DFT results

compound; symmetry; case; theory; remark; result; measured
CS2; P42/mnm; at 1.5 GPa; HSE06; -; calculated minimum vertical band gap 3.411 eV; -
N-niobium pentoxide; C2/m; biaxially strained by +3% in the (100) plane; HSE06; -; "calculated minimum vertical band gap 3.451 eV; directional harmonic mean hole mass ⟨1/m_h*⟩⁻¹ 8.564 m_e; E(ε) − E(0) 20.90 meV atom⁻¹; mean biaxial stress (tension positive) 7.838 GPa"; unstrained Nb2O5 (orthorhombic, Pbam): band gap 3.5 eV
CsCoC4O4; I-4; -; DD-PBE0; -; calculated minimum vertical band gap 6.806 eV; -
K3SbBr6; Fm-3m; -; HSE06@PBE; -; calculated minimum vertical band gap 3.617 eV; -
MgCd4Zn3Se8; P3m1; -; CAM-B3LYP; -; calculated minimum vertical band gap 4.277 eV; -
GaAlPAs; Pmm2; -; LC-ωPBE; -; "calculated minimum vertical band gap 6.424 eV; median optical transition energy 9.568 eV"; -
C5H6N2O5; P-1; pressure: 2 GPa; GW (G0W0 from r2SCAN); -; calculated minimum vertical band gap 5.053 eV; -
AsGaO3; P4mm; -; vdW-DF; -; calculated minimum vertical band gap 2.005 eV; -
Pb6S2SeTe3; C2/m; biaxially strained by +0.75% in the (001) plane; PBEsol; -; calculated minimum vertical band gap 0.442 eV; -
cadmium silicon phosphide chalcopyrite; -; -; HSE06; -; calculated minimum vertical band gap 2.029 eV; smallest direct gap 2.65 eV (chalcopyrite, 293 K, thermoreflectance)
Ba2Ca2SbBiSe; I4mm; -; HSE12; -; calculated minimum vertical band gap 1.252 eV; -
Ge6H18F2N2Pd; C2/m; -; r2SCANh; -; calculated minimum vertical band gap 3.738 eV; -
Li2HgGeS2Se2; Fmm2; +2% biaxial strain in the (001) plane; evGW0@r2SCAN; -; calculated minimum vertical band gap 2.561 eV; -
chalcopyrite magnesium germanium phosphide; -; biaxially strained by +1% in the (001) plane; r²SCAN; -; calculated minimum vertical band gap 1.637 eV; unstrained MgGeP2 (sphalerite, F-43m): band gap 2.0 eV
4H-germanium carbide; P6_3mc; -4.5% [0001] uniaxial strain, lateral dimensions fixed; GW (G0W0 from PBEsol); -; calculated minimum vertical band gap 3.643 eV; -
SrScAgSSe2; Cmcm; -; GW (G0W0 from HSE06); -; calculated minimum vertical band gap 2.741 eV; -
Na2YSbTe4; P2/m; -; N12-SX; -; "calculated minimum vertical band gap 1.762 eV; directional harmonic mean hole mass ⟨1/m_h*⟩⁻¹ 0.294 m_e"; -
Mg3Sn2ZnO6; P4mm; pressure: 3 GPa; DD-r2SCANH; -; calculated minimum vertical band gap 3.165 eV; -
NaGaSTe; Ima2; pressure: 4.5 GPa; HSE06; -; "calculated minimum vertical band gap 2.039 eV; directional harmonic mean hole mass ⟨1/m_h*⟩⁻¹ 0.652 m_e"; -
cadmium sulfide (CdS); P3m1; -; HSE06; -; calculated minimum vertical band gap 2.158 eV; CdS (P63mc): band gap 2.42 eV
lithium barium orthosilicate (Li2BaSiO4); I-42m; -; TASK; -; calculated minimum vertical band gap 7.417 eV; -
GeAsSe; Pnna; +3% uniaxial strain along [100]; TPSSh; -; calculated minimum vertical band gap 2.218 eV; -
SnSe; -; sheet; HSE06@PBE; -; calculated minimum vertical band gap 1.093 eV; -
CdZnHfSe4; I-4; -; PBE0; -; calculated minimum vertical band gap 3.664 eV; -
LuTaSe4; P2/c; -; SCAN; -; calculated minimum vertical band gap 0.795 eV; -
NaLi2AcP2; P-3m1; +1.6% uniaxial deformation along [0001]; PBEsol; -; calculated minimum vertical band gap 1.090 eV; -
C6H16Ga2Cl4N2; P-1; -; sX-LDA; -; calculated minimum vertical band gap 5.936 eV; -
VNO2F6; Cmmm; pressure: 0.5 GPa; DD-r2SCANH; -; calculated minimum vertical band gap 7.723 eV; -
C2H6Cd; P2_1/c; -; rVV10; -; calculated minimum vertical band gap 3.646 eV; -
PdSiS2Se; C2/m; -; LDA; -; calculated minimum vertical band gap 1.162 eV; -
silver antimony sulfide (AgSbS2); P4mm; -; GAM; doubtful: the gap is so narrow that the bands may be crossed or inverted; calculated minimum vertical band gap 0.093 eV; AgSbS2 (miargyrite, monoclinic, Cc): band gap 1.72 eV (powder, diffuse reflectance spectroscopy)
Cs2Hg2Te3; C2/m; -; PBEsol+D3(BJ); -; calculated minimum vertical band gap 0.263 eV; -